Computed values

1. CaPtAsN (P4/nmm): DFT-LDA electronic DOS in a window of about ±0.2 eV centered on the Fermi energy 0.413 states/eV per atom
2. Ta3Mn3Ir3Al2Tl (Imm2), (001) biaxial strain, ε_∥ = -2.25%, ε_⊥ = 0: HISS theoretical smallest direct gap 1.694 eV, energy relative to the unstrained structure 28.64 meV atom⁻¹, mean in-plane stress (negative in compression) -14.74 GPa
3. 2H-copper aluminum oxide, (11-20) biaxial strain, ε_∥ = -3.6%, ε_⊥ = 0: r2SCAN meta-GGA energy relative to the unstrained structure 48.88 meV atom⁻¹, mean in-plane stress (negative in compression) -24.00 GPa
4. Mo2Si (I4/mcm): r2SCAN meta-GGA e-ph resistivity at 300 K (I ∥ ab) 51.55 μΩ·cm, c-axis resistivity due to electron-phonon scattering at 300 K 21.88 μΩ·cm, λ_ep 0.684, 300 K electron mean free path 3.016 nm
5. CdLa2 (Cmcm): HSE06 hybrid DFT V/N 33.6 Å³/atom
6. NbWTiC3 (Amm2): r2SCAN meta-GGA heat of formation -0.21 eV/atom
7. Rb2BaCd2O4 (C2/m): HSE06 hybrid DFT V/N 21.4 Å³/atom
8. Cu3MoN4 (Pmn21): r2SCAN meta-GGA electronic DOS in a window of about ±0.4 eV centered on the Fermi energy 0.713 states/eV per atom
9. Ba2Y2Zn3Ag5 (P1): DFT (PBEsol) heat of formation -0.23 eV/atom
10. vanadium disilicide (Fm-3m): DFT (PBEsol) V/N 15.2 Å³/atom; vs measured: VSi2 (P6422): volume = 12.82 Å³/atom (diffraction)
11. AgIr2Sn2 (P-3m1): vdW-DF-cx V/N 18.8 Å³/atom
12. hcp aluminum: DFT (PBEsol) unit-cell parameter a 2.840 Å, unit cell dimension c 4.671 Å, calculated density 2.747 g/cm3, mean NN distance 2.840 Å; vs measured: Al (Fm-3m): density = 2.7 g/cm³ (cast)
13. In2Ga2Te3Se3 (Cm): PBEsol+D3(BJ) theoretical bandgap energy 0.29 eV
14. In3GaP3Sb (R3m): PET-OMat-S (machine-learned potential) (remark: without LO-TO splitting) highest phonon wavenumber at q = 0 (without LO–TO splitting) 332 cm^-1
15. Sr2AlNbO6 (Fm-3m): AM05 V/N 11.8 Å³/atom
16. Rb2SeBr4 (I4/mmm): HSE06 hybrid DFT (remark: without LO-TO splitting) highest phonon wavenumber at q = 0 (without LO–TO splitting) 165 cm^-1